{"compound": "molybdenum monophosphide", "space_group": "P-6m2, no. 187", "system": "(0001)-plane biaxial strain: +1.2%", "experimental value": "unstrained MoP (P-6m2): band gap = 0 eV (a metal, no gap)", "method": "AM05", "calculated electronic band gap [eV]": 0.00}